Compound & Space group & System & Functional & Remark & Result & measured \\
\hline
tetragonal Zr-Ni-Al compound Zr$_{2}$NiAl$_{8}$ & P4/mmm & - & HSEsol & - & average DOS within approximately ±0.4 eV of the Fermi level 0.307 states/eV per atom & - \\
tetragonal ordered Al$_{0.5}$In$_{0.5}$O & I4mm & uniaxial strain ∥ [110]: +2% & DFT-r2SCAN & - & unit-cell parameter a 3.668 Å; lattice parameter c 9.040 Å; crystal density 4.747 g/cm3; ⟨d$_{NN}$⟩ 1.992 Å; smallest first-neighbour distance of aluminum 1.913 Å; longest center-to-vertex distance in the Al coordination polyhedron 1.913 Å & - \\
cubic Cu-Al compound Cu$_{5}$Al & F$\bar{4}$3m & cell parameters taken from Cu$_{5}$Sn & DFT (LDA) & - & average DOS within approximately ±0.2 eV of the Fermi level 0.420 states/eV per atom & - \\
stannite-type Cu2HgSnTe4 & - & - & BEEF-vdW & - & computed VBM–CBM gap 0.00 eV & - \\
Cd2SeTe & R3m & +2% uniaxial strain along [0001] & CHGNet 0.3.0+D3(BJ) (machine-learned potential) & - & volume per atom 31.4 Å^3/atom & - \\
orthorhombic Ti-Ni-Ga compound Ti$_{2}$Ni$_{2}$Ga & Cmmm & - & DFT-PBEsol & - & lowest optical-branch frequency at the BZ center (negative for an imaginary mode) 114.6 cm-1 & - \\
orthorhombic BiTaO$_{4}$ (bismuth tantalum oxide) & Pnc2 & - & DFT-r2SCAN & - & ΔH$_{f}$ -2.36 eV atom⁻¹ & - \\
monoclinic O$_{7}$P$_{2}$Sr$_{2}$ & C2/m & applied [001]–[010] shear of +1.12% & DFT-PBEsol & without LO-TO splitting & highest Γ-point phonon frequency 1075 cm-1 & - \\
trigonal Li$_{2}$TiF$_{6}$ (lithium titanium fluoride) & P$\bar{3}$1m & - & r2SCAN-L & doubtful & harmonic average of the effective mass of holes over crystal directions 2.151 m0 & - \\
trigonal Nb-W-Mo compound Nb$_{3}$W$_{2}$Mo$_{4}$ & P$\bar{3}$m1 & - & MACE-MPA-0 (machine-learned potential) & - & K$_{0}$ 305 GPa & - \\
monoclinic ordered Ba$_{0.25}$Sr$_{0.5}$Ca$_{0.25}$Se$_{0.75}$S$_{0.25}$ & Pm & - & AM05 & - & volume per atom 29.8 Å^3/atom & - \\
Li8Al & I4/mmm & - & r2SCAN+rVV10 & - & volume per atom 18.9 Å^3/atom & - \\
orthorhombic Mg$_{3}$SSe$_{2}$ & Immm & biaxially strained by -1% in the (001) plane & DD-RSH-CAM & - & computed lowest direct bandgap 3.111 eV & - \\
rhombohedral ordered CoPSe$_{0.25}$S$_{0.75}$ & R3 & - & DFT-r2SCAN & - & ΔH$_{f}$ -0.57 eV atom⁻¹ & - \\
Ga7P2As4Sb & R3m & - & PET-OMAD-S (machine-learned potential) & - & volume per atom 22.7 Å^3/atom & - \\
MgYAlSn2 & P3m1 & on the lattice of MgYAlGe2 & DFT-PBEsol & - & average DOS within approximately ±0.2 eV of the Fermi level 0.195 states/eV per atom & - \\
HfPdIn2 & P4/mmm & - & DFT-PBEsol & - & ΔH$_{f}$ -0.40 eV atom⁻¹ & - \\
rhombohedral ordered Mg$_{0.8}$Cd$_{0.2}$Te & R3m & - & TM & - & volume per atom 33.4 Å^3/atom & - \\
tetragonal AsO$_{5}$V & P4/nmm & - & PET-OMat-S+D3(BJ) (machine-learned potential) & - & volume per atom 12.8 Å^3/atom & AsO5V (P21/c): volume 11.92 Å³/atom (298 K, diffraction) \\
tetragonal ordered In$_{0.5}$Ga$_{0.5}$Ni & P4/mmm & - & DFT-r2SCAN & - & intrinsic resistivity at 300 K 10.2 μΩ-cm & - \\
monoclinic Hg$_{3}$MgSe$_{4}$Te$_{2}$Zn$_{2}$ & Cm & - & DFT-HSE06 & - & computed VBM–CBM gap 1.12 eV & - \\
orthorhombic Fe$_{3}$GaIn$_{2}$Ir$_{3}$Ti$_{3}$ & Imm2 & - & DFT-HSE06 & - & volume per atom 14.2 Å^3/atom & - \\
hexagonal Hf-Mo-Ni compound HfMoNi$_{6}$ & P$\bar{6}$m2 & - & DFT-PBEsol & - & lowest optical-branch frequency at the BZ center (negative for an imaginary mode) 107.3 cm-1; phonon resistivity ρ$_{ph}$ perpendicular to c at T = 300 K 24.62 μΩ-cm; e-ph resistivity at 300 K (I ∥ c) 41.45 μΩ-cm; λ 0.325; mean free path of electrons at 300 K 6.453 nm & - \\
cubic MgInGa$_{4}$O$_{8}$ (magnesium indium gallium oxide) & F$\bar{4}$3m & - & WC & - & computed VBM–CBM gap 0.00 eV & - \\
trigonal H$_{2}$Mg$_{2}$O$_{3}$ & P$\bar{3}$m1 & uniaxial strain ∥ [11$\bar{2}$0]: -3% & rVV10 & - & volume per atom 8.5 Å^3/atom & - \\
tetragonal Ni-Bi-In compound NiBiIn$_{4}$ & P4/mmm & - & DFT-r2SCAN & - & ΔH$_{f}$ -0.06 eV atom⁻¹ & - \\
monoclinic BiIn$_{2}$SbSe$_{4}$ & P2/m & - & DFT (LDA) & - & volume per atom 26.1 Å^3/atom & - \\
ZrCl3Br & Pmn21 & - & r2SCAN+D3(BJ) & without LO-TO splitting & highest Γ-point phonon frequency 418 cm-1 & - \\
monoclinic ordered CuAlSe$_{0.5}$S$_{1.5}$ & C2 & uniaxial strain ∥ [010]: +2% & DFT-PBEsol & without LO-TO splitting & highest Γ-point phonon frequency 426 cm-1 & - \\
rhombohedral AlAsLaP & R3m & - & r2SCAN+D3(BJ)-ATM & - & lowest optical-branch frequency at the BZ center (negative for an imaginary mode) -37.77 cm-1; orientationally averaged electronic relative permittivity ε$_{r}$,∞ 9.351; directionally averaged long-wavelength refractive index 3.058 & - \\
α-SnS & Pnma & - & DFT-HSE06 & - & computed lowest direct bandgap 1.696 eV & smallest direct gap 1.39 eV (alpha-SnS, orthorhombic Pnma, single crystal, 27 K, spectroscopic ellipsometry) \\
rhombohedral Ba$_{4}$FIN$_{2}$ & R$\bar{3}$m & cell parameters taken from Ba$_{4}$N$_{2}$FBr & DFT-r2SCAN & - & lowest optical-branch frequency at the BZ center (negative for an imaginary mode) 33.29 cm-1 & - \\